{"formula": "wolframite-type indium orthovanadate", "case": "-3% biaxial strain in the (001) plane", "xc": "BEEF-vdW", "average volume per atom [Å3/atom]": 11.1, "experiment": "unstrained InVO4 (Cmcm): volume = 13.53 Å³/atom (diffraction)"}